DFT results

Task: estimate the DFT (PBE) result for ramsdellite MnO2 in Pnma (remark: not the ground state).
Answer: largest on-site spin moment 2.465 Bohr magnetons
When MnO2 (P42/mnm) is measured, the ordered moment is 2.34 μB (for Mn).

Task: estimate the r2SCAN meta-GGA result for a neutral Sb vacancy in InAlAsSb in R3m (under -1.2% of biaxial strain in the (0001) plane (on the ordered crystal's own axes), 28-atom cell).
Answer: largest on-site spin moment 0.123 Bohr magnetons

Q: What does DFT (PBEsol) give for RbTmS2 in R-3m (remark: doubtful)?
A: The largest on-site spin moment is 1.646 Bohr magnetons.

Q: What does DFT (PBE) give for CrAsBr in R3m?
A: The largest on-site spin moment is 2.506 Bohr magnetons.

Task: estimate the DFT-LDA result for MnNiO<sub>2</sub>(110) in P4/mmm (8.7 Å thick) (remark: not the ground state).
Answer: largest on-site spin moment 4.296 Bohr magnetons

Q: What does BLYP give for SrFe<sub>2</sub>P<sub>4</sub>O<sub>14</sub> in P-1 (remark: not the ground state)?
A: The largest on-site spin moment is 4.032 Bohr magnetons.

Task: estimate the SCAN result for the (11-20) surface of CsCrS2 in R-3m (7.3 Å film).
Answer: largest on-site spin moment 3.098 Bohr magnetons

Q: What does vdW-DF2 give for CrF3 in R-3c?
A: The largest on-site spin moment is 2.739 Bohr magnetons.
Experiment gives CrF3 (R-3c) an ordered moment of 3 μB (for Cr, 4.2 K).

Task: estimate the DFT (PBE) result for a neutral N self-interstitial (N<sub>i</sub>) in Ge<sub>2</sub>SiN<sub>4</sub> in Cc (periodic cell with 28 atoms) (remark: doubtful).
Answer: largest on-site spin moment 0.175 Bohr magnetons

Task: estimate the r²SCAN+rVV10 result for the (010) surface of LiCoF4 in P21/c (7.2 Å film) (remark: not the ground state).
Answer: largest on-site spin moment 2.929 Bohr magnetons

Task: estimate the mBJ result for In substituting for Mg (In<sub>Mg</sub>) in wurtzite MgTe in P6<sub>3</sub>mc (1 in every 18 substituted).
Answer: largest on-site spin moment 0.259 Bohr magnetons

Q: What does r2SCAN meta-GGA give for the (001) surface of NiWO4 in P2/c (4.9 Å film)?
A: The largest on-site spin moment is 1.657 Bohr magnetons.

Task: estimate the DFT (PBEsol) result for Cd substituting for Al (Cd<sub>Al</sub>) (site 2 of 2) in Al<sub>5</sub>GaN<sub>6</sub> in P31m (doped with 6.67% cadmium).
Answer: largest on-site spin moment 0.146 Bohr magnetons

Task: estimate the HSE06 hybrid DFT result for CdCl2-type CoCl2 in R-3m.
Answer: largest on-site spin moment 2.689 Bohr magnetons
Experimentally, it has an ordered moment of 3.1 μB (rhombohedral, for Co, neutron diffraction).

Q: What does DFT (PBE) give for a neutral Sc self-interstitial (Sc<sub>i</sub>) in La<sub>2</sub>YScO<sub>6</sub> in Amm2 (periodic cell with 30 atoms)?
A: The largest on-site spin moment is 0.504 Bohr magnetons.

Task: estimate the DFT (PBEsol) result for a sheet of CrOCl.
Answer: largest on-site spin moment 2.376 Bohr magnetons